When antipolar Pbca-ZrO₂ with 6.25% of the host cations replaced by silicon (in-plane lattice fixed to the polar phase's (001) plane at 0% biaxial strain, most stable orientation of this phase, one Zr₃₀Si₂O₆₄ special quasirandom structure) is calculated with r²SCAN (remark: not checked against measurements), the calculated band gap (counting any defect levels) is 4.0 eV. When B1-phase AlN with In occupying 25% of cation sites (fully relaxed, single Al₃₆In₁₂N₄₈ SQS) is calculated with HSE06 on r2SCAN+rVV10 geometries (remark: this method missed its lab check), the calculated band gap (counting any defect levels) is 4.4 eV. When Sr4Ti3O10 (Cmce) is calculated with LDA (remark: this method missed its lab check), the calculated band gap is 1.9 eV. Measurements on Sr4Ti3O10 (I4/mmm) find a band gap of 3.39 eV (film, 49.3 nm, in the basal plane, ellipsometry and reflectivity). When orthorhombic Pca2₁ HfO₂ with Ce on 6.25% of cation sites, the dopants ordered in consecutive neighbouring cation planes perpendicular to the polar phase's b axis (zero stress, Hf₃₀Ce₂O₆₄ supercell, homogeneous switching via Pbcm with O atoms crossing the cation planes) is calculated with HSE06 on r2SCAN+rVV10 geometries, the calculated band gap (at the transition state) is 4.0 eV. We ran GGA-PBEsol on wurtzite AlN with 8.33% Zn and 8.33% Ti on the cation sublattice (fully relaxed, single Al₄₀Zn₄Ti₄N₄₈ SQS) (remark: the same calculation in HSE06 missed its lab check) and found that its calculated band gap (counting any defect levels) is 1.8 eV. When AbC AcB-stacked antiparallel bilayer PtSe₂ (1 GPa pressure applied perpendicular to the layers, first letter is the lowest site, anion sites in capitals) is calculated with HSE06 on r2SCAN+rVV10 geometries (remark: not checked against measurements), the calculated band gap is 1.1 eV. When Zr-doped wurtzite Al₀.₇₅Sc₀.₂₅N with Zr on 6.25% of cation sites and charge-compensating vacancies on 2.08% of cation sites ((0001) film, +1% biaxial strain, one Al₃₂Sc₁₂Zr₃N₄₈ SQS) is calculated with GGA-PBEsol (remark: the same calculation in HSE06 missed its lab check), the calculated band gap (counting any defect levels) is 2.4 eV. We ran HSE06 on r2SCAN+rVV10 geometries on polar orthorhombic (Pca21) Hf0.5Zr0.5O2 ((001) film at +1% biaxial strain, one quasi-random Hf16Zr16O64 cell, uniform polarization reversal with the polar and spacer layers swapping roles) and found that its calculated band gap (at the transition state) is 6.0 eV. We ran HSE06 on r2SCAN+rVV10 geometries on ZrO₂:Ce in the polar orthorhombic phase at 12.5% cation substitution, the dopants filling adjacent (100) cation planes in turn (relaxed lattice, Zr₂₈Ce₄O₆₄ simulation cell) (remark: not checked against measurements) and found that its calculated band gap (counting any defect levels) is 3.9 eV. We ran HSE06 on r2SCAN+rVV10 geometries on wurtzite ZnO with 25% Sr on the cation sublattice (fully relaxed, one Zn₃₆Sr₁₂O₄₈ SQS, lowest unconstrained polarization switching pathway found for 48 f.u.) and found that its calculated band gap (at the transition state) is 2.9 eV. When perovskite (BaTiO₃)_8 containing 2 substitutional Zr at Ti positions (stress-free monoclinic Cm structure, one SQS configuration) is calculated with DD-PBE0 on r2SCAN+rVV10 geometries (remark: not checked against measurements), the calculated band gap is 4.1 eV. We ran HSE06 on r2SCAN+rVV10 geometries on rock salt Al0.67Sc0.33N with Lu on 4.17% of the cation sites (stress-free, one quasi-random Al30Sc16Lu2N48 cell) (remark: this method missed its lab check) and found that its calculated band gap (counting any defect levels) is 2.3 eV.